DFT results

1. MoSeTe (P3m1): HSE06@PBE theoretical minimum direct energy gap 1.327 eV
2. NiSi (Pmmn), uniaxially strained by -0.75% along [100]: PET-OMat-S (machine-learned potential) (remark: without LO-TO splitting) highest optical phonon frequency at Γ 423 cm^-1; vs lab value: NiSi (Pnma): highest zone-centre phonon = 398 cm⁻¹ (film, Raman scattering at room temperature)